Simulation summary

Formula	Symmetry	System	Method	Remark	Result	lab value
ordered W0.5Mo0.5STe	P3m1	neutral Mo monovacancy, 24-atom cell, from the pure elements	PBE+D3(BJ)	-	formation enthalpy 4.07 eV	-
C5 Si3	Cm	2D sheet, 2 layers	rev-vdW-DF2	-	mean nearest-neighbour distance 1.591 Å; geometric thickness (center to center of the outermost atoms) 9.116 Å; average layer spacing d_avg 5.921 Å	-
costibite CoSbS(1 0 0) surface	Pmn21	9.1 Å film	r²SCAN	doubtful: it includes the strain energy of another functional's geometry	specific surface energy 1.20 J m-2	-
ordered Ga0.5Al0.5Sb	Pmc21	-	PBEsol	-	polycrystalline longitudinal elastic wave velocity vl 4.350 km/s; polycrystalline transverse sound velocity 2.458 km/s; elastic Debye temperature θD 265.2 K	-
W3MoO12	P4mm	neutral Mo-on-W antisite (site 3 of 3), 32-atom cell, from the pure elements	revPBE	doubtful: it includes the strain energy of another functional's geometry	formation enthalpy 0.80 eV	-
ordered Cd0.5Hg0.5S0.5Se0.5	P3m1	-	PBEsol	-	cell volume per atom 26.9 Å3/atom	-
CsKAgInCl6	F-43m	-	PET-OMAD-S (machine-learned potential)	-	formation energy per atom -1.40 eV per atom	-
C54 TiSi2(0 0 1) surface	-	10.7 Å film	LDA	doubtful: it includes the strain energy of another functional's geometry	specific surface energy 2.24 J m-2	-
c-BN(1 1 0) surface	-	12.8 Å film	PBE	-	theoretical min. direct gap 3.024 eV	BN (hexagonal (layered), P63/mmc): smallest direct gap 6.42 eV (film, 300 K, photocurrent excitation spectroscopy)
TiCrSe2	P-3m1	(10-10) surface, 6.4 Å film	PBE	-	specific surface energy 0.43 J m-2	-
Ge1 Si1 Sn1	P3m1	Ga substituting for Sn (next to 4 Si), 1 in 8	PBEsol	-	density of states N(E) averaged over approximately EF ± 0.4 eV 0.127 states/eV per atom	-
Ge-III	-	P at a substitutional site (site 1 of 2), 1 in 24	r²SCAN	doubtful: it includes the strain energy of another functional's geometry	substitution energy 0.56 eV	-
Cu1 Se2 Zn1	R3m	-	PET-OMAD-S (machine-learned potential)	-	lowest zone-centre optic mode frequency (negative when imaginary) 51.87 1/cm	-
BaNi2P2	I4/mmm	(101) surface, 11.3 Å film	WC	doubtful: it includes the strain energy of another functional's geometry	specific surface energy 1.09 J m-2	-
Ba2 H6 Pt1(1 1 0) surface	Cmce	10.9 Å film	r²SCAN	doubtful: it includes the strain energy of another functional's geometry	specific surface energy 0.55 J m-2	-
Hf1 S1 Se1	P3m1	2D sheet, 1 layer	LDA	-	EA 5.26 eV	-